First-principles data

| formula | symmetry | case | theory | remark | result | experimental value |
|---|---|---|---|---|---|---|
| TaSiC2 | P3m1, trigonal | neutral V_Si, 36-atom supercell, referenced to the pure elements | PBEsol | - | formation enthalpy 3.70 eV | - |
| ordered W0.5Mo0.5Si2 (100) | C2/m, monoclinic | film 15.6 angstroms in thickness | LDA | doubtful: it includes the strain energy of another functional's geometry | surface energy σ 2.77 J/m² | - |
| ordered NbAs0.5P0.5 | Imm2, orthorhombic | - | PBEsol | without LO-TO splitting | ω_max(Γ) 379 cm-1 | - |
| ZrSn2S4Se2 | P3m1, trigonal | neutral Sn_i, supercell of 36 atoms | r2SCAN+rVV10 | - | net spin magnetization integrated over the cell 0.003 μB; largest atomic spin magnetic moment 0.001 μB | - |
| Cu2HfP2 (0001) | P-3m1, trigonal | film 6.1 angstroms in thickness | SevenNet-0 (machine-learned potential) | - | surface energy σ 0.57 J/m² | - |
| ordered In0.5Ga0.5N (010) | Cm, monoclinic | film 8.4 angstroms in thickness | PBEsol | - | surface energy σ 1.52 J/m² | - |
| CsRbSnF6 (11-20) | P3m1, trigonal | film 9.3 angstroms in thickness | PBEsol | - | surface energy σ 0.27 J/m² | - |
| TaW3 | R-3m, rhombohedral | - | PBE | - | elastic stiffness c13 201.2 GPa; elastic stiffness c33 420.7 GPa; elastic stiffness c44 130.9 GPa; Poisson's ratio (Hill) 0.306; v_L (polycrystal) 4.897 km/s; polycrystalline transverse sound velocity 2.591 km/s | - |
| ScCu2GaO4 (11-20) | P-3m1, trigonal | film 7.7 angstroms in thickness | PBEsol | - | EA 3.43 eV | - |
| PdNi (11-20) | R-3m, rhombohedral | film 9.4 angstroms in thickness | PBE | - | magnetic moment 0.52 μ_B/atom | - |
| NaCl-type calcium monotelluride (001) | - | film 9.4 angstroms in thickness | HSE06 | - | EA 2.49 eV | CaTe (Fm-3m): electron affinity = 3.53 eV (temperature dependence of conductivity and thermionic emission) |
| Nb4W2TaMo3 | Amm2, orthorhombic | - | PET-OMat-S (machine-learned potential) | - | average volume per atom 17.0 Å3/atom | - |
| PtCrSb2 | - | (10-10)-oriented slab, around 7 angstroms thick, outermost antimony swapped out for phosphorus | PBEsol | - | average nearest-neighbour interatomic distance 2.550 Å; thickness between the outermost atoms 4.776 Å; distance from a substituent to the closest unsubstituted atom of the slab 2.505 Å | - |
| RuO2 (ruthenium oxide) | P4_2/mnm, tetragonal | (100) surface plane, film 6.7 angstroms in thickness | PBEsol | - | E_vac − E_F 5.66 eV | RuO2 (tetragonal, P42/mnm): work function = 5.2 eV |
| Ge4SeS3 | - | sheet | PBE | - | ionization potential (IP) 4.80 eV | - |
| BaSr3BiSb | Imm2 | - | PBEsol | - | average bond length from Sr to its 5 closest atoms 3.559 Å | - |
| B3P2N | Cmc2_1, orthorhombic | - | PET-OMat-S (machine-learned potential) | - | Voigt–Reuss–Hill shear modulus 187.8 GPa; isotropic Young's modulus in the Voigt–Reuss–Hill (VRH) scheme 428.3 GPa; maximum zone-centre phonon frequency ω_max of the modelled cell 929.4 cm-1; energy of mixing ΔE_mix (reference states: BN and BP, both in space group P63mc) 265.7 meV per atom; Poisson's ratio (Hill) 0.140; theoretical Vickers hardness (H_v, empirical model) 28.36 GPa | - |
| MgCdZnO3 (11-20) | P3m1, trigonal | film 10.1 angstroms in thickness | MACE-MPA-0 (machine-learned potential) | - | surface energy σ 0.81 J/m² | - |
| ordered W0.5Mo0.5Se2 | P-6m2, hexagonal | Nb_Mo, doped at 1 in 4, biaxially strained by -1.2% in the (0001) plane | PBE+D3(BJ) | - | calculated largest energy gap near the Fermi level 0.745 eV; calculated E_gap (HOMO-LUMO) 0.000 eV | W0.5Mo0.5Se2 (monolayer, P63/mmc): optical gap = 1.65 eV (monolayer, 12 K, photoluminescence) |
| 8H-zinc(II) sulfide | - | Cl_S (site 4 of 4), 1 out of 24 | PBE | - | unit-cell edge length a 3.870 Å; cell length c 25.34 Å; mean dopant–neighbour distance over the 4 closest atoms 2.596 Å; lattice volume change on a per-atom basis 1.732 % | - |
| TiTaNbAl9 | Fmm2, orthorhombic | neutral V_Al (next to 8 Al, 1 Nb, 2 Ta and 1 Ti), supercell of 36 atoms | r2SCAN | - | average outward breathing displacement of the defect's nearest neighbours -0.022 Å; greatest distance moved by any host atom 0.056 Å | - |
| CdCl2 (cadmium(II) chloride) | R-3m, rhombohedral | neutral Cl_i, supercell of 48 atoms | LDA | - | net spin magnetization integrated over the cell 1 μB; largest atomic spin magnetic moment 0.497 μB | - |
| VTaSe4 | P-6m2, hexagonal | neutral v_V, supercell of 24 atoms | PBE+D3(BJ) | - | near-Fermi-level density of states (DOS, window half-width ≈ 0.4 eV) 0.683 states/eV per atom | - |
| Co3Cu (111) | Pm-3m, cubic | film 6.1 angstroms in thickness | PW91 | - | near-Fermi-level density of states (DOS, window half-width ≈ 0.2 eV) 0.923 states/eV per atom; largest atomic spin magnetic moment 1.818 μB | - |
| ordered ZnS0.2Se0.8 (100) | I-4m2, tetragonal | film 7.9 angstroms in thickness | PBEsol | - | EA 3.77 eV | - |
| PtHg4 | Im-3m, cubic | neutral H_i, supercell of 25 atoms | PBE | - | greatest distance moved by any host atom 0.234 Å | - |
| gray arsenic | R-3m, rhombohedral | two-dimensional (2D) nanosheet, 1 ML | r2SCAN+D3(BJ) | - | EA 3.73 eV | - |
| δ′-niobium mononitride (10-10) | - | film 12.9 angstroms in thickness | LDA | - | near-Fermi-level density of states (DOS, window half-width ≈ 0.2 eV) 0.473 states/eV per atom | - |
| ordered AuBr0.5I0.5 | Amm2, orthorhombic | Se_Br, 1 out of 8 | r2SCAN | - | near-Fermi-level density of states (DOS, window half-width ≈ 0.4 eV) 0.206 states/eV per atom | - |
| CdHg2Zn2Te5 | Cm, monoclinic | neutral Hg_Zn (site 2 of 2), 30-atom supercell, referenced to the pure elements | r2SCAN+SOC | doubtful: it includes the strain energy of another functional's geometry | formation enthalpy 0.89 eV | - |
| MgAl2 | Cmmm | (010) surface, 18.9 Å film | PET-OMat-S (machine-learned potential) | - | surface energy σ 0.70 J/m² | - |
| VS2 (vanadium(IV) sulfide) | P-3m1, trigonal | two-dimensional (2D) nanosheet, 1 ML | PBEsol | doubtful: it includes the strain energy of another functional's geometry | formation energy per atom -0.93 eV atom⁻¹ | - |